1. Pb4TeSO10 (Cm): r2SCAN+rVV10 effective mass of electrons 0.55 m₀
2. monoclinic Y₂PtGa₂ (010) (C2/m), 4.3 Å film: HSE06 electronic density of states near the Fermi level (within about 0.2 eV) 0.677 states/eV per atom
3. monoclinic AlB₆N₇ (C2), neutral H interstitial defect (Hᵢ), 56-atom cell: r²SCAN (remark: doubtful: the cell isn't fully relaxed) total magnetization of the cell 1 μ_B, largest local spin magnetic moment μ_spin 0.175 μ_B
4. monoclinic Ta₂WMo₈ (C2/m): PBEsol lowest zone-center optical phonon frequency (negative if imaginary) 102.3 cm-1
5. cubic RhZnSn (110) (F4̄3m), 10.7 Å film: PET-OMAD-S (machine-learned potential) specific surface energy 1.13 J/m²
6. trigonal AgAl (P3̄): EV93 electronic density of states near the Fermi level (within about 0.4 eV) 0.210 states/eV per atom
7. triclinic Pb₆STe₅ (P1̄), Sb-for-Pb substitution (Sb_Pb) (next to 1 S and 5 Te), 1 in 12: WC (remark: doubtful: it includes the strain energy of another functional's geometry) substitutional energy 1.13 eV
8. Mg5In (R32), (10-10) surface, 6.3 Å film: PET-OMat-S (machine-learned potential) specific surface energy 0.64 J/m²
9. tetragonal Cd₅SSe₄ (I4̄m2): PBEsol cell volume per atom 27.4 Å3/atom
10. monoclinic Ba₂BiNbO₆ (C2/m): HSE06 theoretical Eg (direct) 3.166 eV [expt.: Ba2BiNbO6 (double perovskite, R-3): smallest direct gap 3.24 eV (film, UV-vis transmission and reflection)]
11. UBiTe (P4/nmm), (100) surface, 10.9 Å film: HSE06 theoretical energy band gap 0.00 eV
12. CaMgSbI, sheet: r²SCAN E_vac − E_VBM 5.43 eV
13. Ta2W2O11 (R-3m): DD-r2SCANH theoretical maximum gap around the Fermi energy 5.415 eV, theoretical energy separation between the highest filled and lowest empty states 5.415 eV
14. tetragonal Mg₄ZrAg₅ (110) (P4/mmm), 9.0 Å film: LDA (remark: doubtful) electronic density of states near the Fermi level (within about 0.2 eV) 0.612 states/eV per atom
15. cubic Pt₇Cu (Fm3̄m), Re-for-Cu substitution (Re_Cu), 1 in 4: r²SCAN (remark: doubtful) electronic density of states near the Fermi level (within about 0.4 eV) 1.111 states/eV per atom
16. monoclinic Cu₂ZnGa₂Se₃S₂ (Cm): PBEsol (remark: doubtful: the gap is so narrow that the bands may be inverted) hole effective mass (harmonic mean over directions) 0.203 m₀
17. monoclinic Zr₂TaSe₄STe (Cm): HSE06+D3(BJ) electronic density of states near the Fermi level (within about 0.4 eV) 0.292 states/eV per atom, energy of mixing ΔE_mix (reference states: Zr₂TaSe₅Te and Zr₂TaS₅Te, both in space group Cm) 3.984 meV atom⁻¹
18. cubic Ra₂PbTeO₆ (Fm3̄m): r²SCAN hole effective mass (harmonic mean over directions) 0.635 m₀
19. ScZrRh2 (P4/mmm), Nb substituting for Sc, 1 in 8: HSE06 substitutional energy 1.55 eV
20. monoclinic BaAuSbSe₃ (010) (P2₁/m), 6.1 Å film: HSE06 (remark: doubtful: it includes the strain energy of another functional's geometry) specific surface energy 0.32 J/m²
21. cristobalite-type PNO (I2₁2₁2₁): HSE06 a 4.490 angstrom, b-axis length 4.820 angstrom, lattice constant c 7.020 angstrom
22. NbMoB2 (Amm2), Ta substituting for Nb, 1 in 7: LDA electronic density of states near the Fermi level (within about 0.4 eV) 0.380 states/eV per atom
23. MgAuIn, thin (110)-oriented layer, about 9 Å thick, with Ag for the outermost Au: PBEsol E_vac − EF 4.10 eV
24. hexagonal La₂CuZnSi₂ (P6̄m2), neutral Si vacancy (V_Si) (next to 3 Zn), 24-atom cell, from the pure elements: PBEsol E_f 2.42 eV
25. Mg4In3Ga2 (C2/m): MS-B86bl theoretical energy band gap 0.00 eV
26. tetragonal SrCa₂Al (P4mm): HSE06 electronic density of states near the Fermi level (within about 0.2 eV) 0.622 states/eV per atom, Fermi velocity averaged over the Fermi surface 4.983 10⁵ m/s
27. rhombohedral Fe₄CoGe₂ (R3̄m), Al-for-Fe substitution (Al_Fe) (next to 3 Co, 7 Fe and 4 Ge), 1 in 16: r²SCAN electronic density of states near the Fermi level (within about 0.4 eV) 0.534 states/eV per atom, spin polarisation near the Fermi level -34.56 %, total magnetization of the cell 41.24 μ_B, largest local spin magnetic moment μ_spin 2.812 μ_B
28. monoclinic Rb₂OsO₂F₄ (C2/m), neutral Rb vacancy (V_Rb), 36-atom cell: r²SCAN theoretical maximum gap around the Fermi energy 1.664 eV, theoretical energy separation between the highest filled and lowest empty states 0.000 eV
29. rhombohedral RbLi₂YCl₆ (112̄0) (R3̄), 9.7 Å film: HISS E_vac − E_VBM 8.72 eV
30. trigonal Hf₆N₂O (P3̄1m), Se-for-N substitution (Se_N), 1 in 6: HSE06 electronic density of states near the Fermi level (within about 0.4 eV) 0.439 states/eV per atom
31. monoclinic Sc₆As₅Se (C2/m): r²SCAN a 6.702 angstrom, b-axis length 11.61 angstrom, lattice constant c 6.703 angstrom
32. orthorhombic LaAu (001) (Pnma), 8.9 Å film: PBEsol E_vac − EF 2.88 eV